Calculations on SnSiO4 (Cmmm) (-1% biaxial strain in the (001) plane) with rigid-ion Morse (force field) yield a volume of 10.0 Å³ per atom.
With DFT (r2SCAN), we obtain for NbNi3 (Pm-3m) (at 7.5 GPa) a volume of 11.9 Å³ per atom. Experimentally, NbNi3 (Pmmn) at ambient pressure has a volume of 12.32 Å³/atom (diffraction).
With non-SCC DFTB (tight binding), we obtain for C2Si3 (Cm) a volume of 13.9 Å³ per atom.
With DFT (PBE), we obtain for orthorhombic PbRuO$_4$ (Cmmm, no. 65) a lattice constant a of 6.866 Å, a lattice constant b of 6.922 Å, a lattice constant c of 3.273 Å, a density of 7.948 g/cm³ and a mean distance to the nearest neighbour of 2.025 Å.
With DFT (PBEsol), we obtain for cubic Ba$_2$ZrSnO$_6$ (Fm$\bar{3}$m, no. 225) (remark: doubtful) a lowest optical phonon at the zone centre (negative if imaginary) of 58.26 cm⁻¹.
Calculations on cubic K$_2$ZnZrSe$_4$ (F$\bar{4}$3m, no. 216) with SevenNet-0 (machine-learned potential) yield a shear modulus (Hill average) of 3.09 GPa, a Young's modulus (Hill average) of 9.14 GPa, an elastic constant C11 of 69.18 GPa, an elastic constant C12 of 68.60 GPa, an elastic constant C44 of 8.95 GPa and a Poisson's ratio (Hill average) of 0.478.
Calculations on trigonal WTi$_3$N$_4$ (P$\bar{3}$m1, no. 164) with DFT (PBE) yield a theoretical band gap of 0.00 eV.
Calculations on cubic Bi$_2$Sn$_2$O$_7$ with DFT (r2SCAN) yield a volume of 13.6 Å³ per atom.
With hybrid DFT (HSE06), we obtain for tetragonal SrMgCl$_4$ (P4/mmm, no. 123) a theoretical smallest direct gap of 4.467 eV.
Calculations on a 2D sheet of GeP (in-plane strain: +0.75%, biaxial) with r2SCAN+D3(BJ) yield an ionization energy of 5.92 eV.
Calculations on hexagonal Al$_2$SeS (P$\bar{6}$m2, no. 187) with PBE+D3 yield a hole mass (harmonic mean over directions) of 0.504 m_e.
Calculations on InCl (Cmcm) (+1.2% uniaxial strain along [010]) with DFT (PBEsol) (remark: doubtful) yield a static dielectric constant of 48.6.
With DFT (PBEsol), we obtain for LaAg2Al3 (P6/mmm) a formation energy of -0.41 eV per atom.
With CHGNet 0.3.0+D3(BJ) (machine-learned potential), we obtain for tetragonal HfO$_2$ (+2% biaxial (110) strain at constant perpendicular cell length) (remark: without LO-TO splitting) a highest zone-center phonon of 623 cm⁻¹. As measured, unstrained HfO2 (P21/c) has a highest zone-centre phonon of 773 cm⁻¹ (Raman scattering).
With DFT (PBE), we obtain for Hf2InC MAX phase (P63/mmc) (+4.5% biaxial strain in the (0001) plane) a volume of 19.0 Å³ per atom.
With EAM (force field), we obtain for orthorhombic Fe$_2$PtNi (Cmmm, no. 65) a bulk modulus of 172 GPa.